First-principles data

crystal  space group  system  method  remark  mean atomic volume [A^3/atom]  expt.
MnP-type CrP  Pnma  -  MACE-MPA-0 (machine-learned potential)  -  12  volume 12.47 Å³/atom (diffraction)
H3Cu2O3Cl  R-3m  -  GGA-PBEsol  -  10  volume 10.50 Å³/atom (diffraction)
tetragonal SrCaO$_{2}$  #123  -  GGA-PBEsol  -  15  -
orthorhombic GaAl$_{2}$N$_{3}$  #21  -  PET-OMat-S (machine-learned potential)  -  11  -
tetragonal Pb$_{2}$CdSn$_{3}$Te$_{6}$  #123  uniaxial strain ε = -1% along [110]  GGA-PBEsol  -  31  -
cubic NiSc  #221  -  MACE-MPA-0 (machine-learned potential)  -  16  volume 15.94 Å³/atom (diffraction)
orthorhombic HfNiSi$_{4}$  #38  4 GPa  GGA-PBE  -  14  -
tetragonal TaCo$_{2}$Al  #123  NM calculation  r2SCAN meta-GGA  -  13  -
V2MnCoAs2  R3m  -1.5% biaxial strain in the (11-20) plane  GGA-PBE  -  14  -
tetragonal Al$_{3}$PAs$_{2}$  #119  -  r2SCAN+rVV10  -  22  -
beta-Ga2O3  C2/m  +3% biaxial strain in the (001) plane  GGA-PBEsol  -  11  unstrained Ga2O3 (C2/m): volume 10.44 Å³/atom (273 K, diffraction)
trigonal Sn$_{2}$CSi  #156  uniaxial strain ε = +1.2% along [0001]  PET-OMat-S (machine-learned potential)  -  22  -
zinc-blende SiGe  F-43m  +1.6% biaxial strain in the (110) plane  PET-MAD-S 1.6 (machine-learned potential)  -  22  -
rutile MgF$_{2}$  #136  -1% equibiaxial strain in (001)  GGA-PBE  -  11  unstrained MgF2 (P42/mnm): volume 10.73 Å³/atom (diffraction)
rhombohedral Ba$_{2}$BiTaO$_{6}$  -  uniaxial strain ε = -1% along [1$\bar{1}$00]  GGA-PBE  doubtful: the cells may differ in a second way, such as a distortion that only some of them made, so their differences needn't come from the stated change  16  -
PbK4CTe  R3m, no. 160  -  PBE+D3(BJ)  -  40  -